Simulation summary

With DFT-PBEsol, we obtain for layered hexagonal phase of ZnS with a cadmium cation fraction of 8.33%, constrained to stay flat (fully relaxed, single Zn44Cd4S48 SQS) (remark: not checked against measurements) a lattice constant a of 3.976 Å and a unit-cell dimension along the c axis of 5.704 Å.

With DFT (r2SCAN), we obtain for polar orthorhombic (Pca21) ZrO2 with Mg on 6.25% of the cation sites and Ta on 12.5% of the cation sites (stress-free, one quasi-random Zr26Ta4Mg2O64 cell) (remark: not checked against measurements) a lattice constant a of 5.272 Å, a b-axis lattice constant of 5.039 Å and a unit-cell dimension along the c axis of 5.074 Å.

Calculations on GaN:Ca,Ge (12.5 and 12.5 cat%, respectively), layered hexagonal structure with the layers fixed flat (fully relaxed, single Ga36Ca6Ge6N48 SQS) with DFT (LDA) (remark: not checked against measurements) yield a lattice constant a of 3.375 Å and a unit-cell dimension along the c axis of 4.581 Å.

Calculations on holmium-doped Hf0.5Zr0.5O2 in the polar Pca2_1 phase, Ho on 12.5% of cation sites with compensating V_O on 3.12% of O sites (fully relaxed, single Hf14Zr14Ho4O62 SQS) with DFT (r2SCAN) (remark: not checked against measurements) yield a lattice constant a of 5.274 Å, a b-axis lattice constant of 5.090 Å and a unit-cell dimension along the c axis of 5.139 Å.

With DFT (r2SCAN), we obtain for scandium-doped Hf0.75Zr0.25O2 in the polar Pca2_1 phase, Sc on 12.5% of cation sites with compensating V_O on 3.12% of O sites (fully relaxed, single Hf21Zr7Sc4O62 SQS) (remark: not checked against measurements) a lattice constant a of 5.226 Å, a b-axis lattice constant of 5.045 Å and a unit-cell dimension along the c axis of 5.088 Å.

In experiments on HfC (Fm-3m), a = 4.64 Å (powder, X-ray diffraction). With DFT-PBEsol, we obtain for HfC (hafnium carbide) in Fm-3m, No. 225 an a of 4.613 Å.

With DFT (LDA), we obtain for rock salt Al0.67Sc0.33N with Zn on 2.08% of the cation sites and Si on 2.08% of the cation sites (stress-free, one quasi-random Al30Sc16SiZnN48 cell) (remark: not checked against measurements) a lattice constant a of 4.178 Å.

Calculations on AlN:Be,Sn (4.17 and 4.17 cat%, respectively), layered hexagonal structure with the layers fixed flat (fully relaxed, single Al44Be2Sn2N48 SQS) with DFT (LDA) (remark: not checked against measurements) yield a lattice constant a of 3.275 Å and a unit-cell dimension along the c axis of 4.163 Å.

Calculations on GaN:Ca,Ge (25 and 25 cat%, respectively), layered hexagonal structure with the layers fixed flat (fully relaxed, single Ga24Ca12Ge12N48 SQS) with DFT (r2SCAN) (remark: not checked against measurements) yield a lattice constant a of 3.491 Å and a unit-cell dimension along the c axis of 4.704 Å.

With DFT (LDA), we obtain for rock-salt-structured SrO with Sr-site Ba substitution (1 in 16 f.u.) (all stresses zero, Im-3m, pseudo-cubic a ≤ b ≤ c) (remark: not checked against measurements) an a of 5.095 Å, a b-axis length of 5.095 Å, a length of lattice vector c of 5.095 Å and a volume per f.u. of 33.06 Å^3.

With DFT-PBEsol, we obtain for halite-structure MgO with 2 Al plus 2 Li on the Mg sublattice, 16 formula units per cell (most favorable arrangement found, cell and ions relaxed, space group P4/mmm, referred to pseudo-cubic axes a ≤ b ≤ c) (remark: not checked against measurements) an a of 4.144 Å, a b-axis length of 4.182 Å, a length of lattice vector c of 4.182 Å and a volume per f.u. of 18.12 Å^3.

Calculations on GaN:Mg,W (25 and 8.33 cat%, respectively), layered hexagonal structure with the layers fixed flat (fully relaxed, single Ga32Mg12W4N48 SQS) with DFT (LDA) (remark: not checked against measurements) yield a lattice constant a of 3.376 Å and a unit-cell dimension along the c axis of 4.525 Å.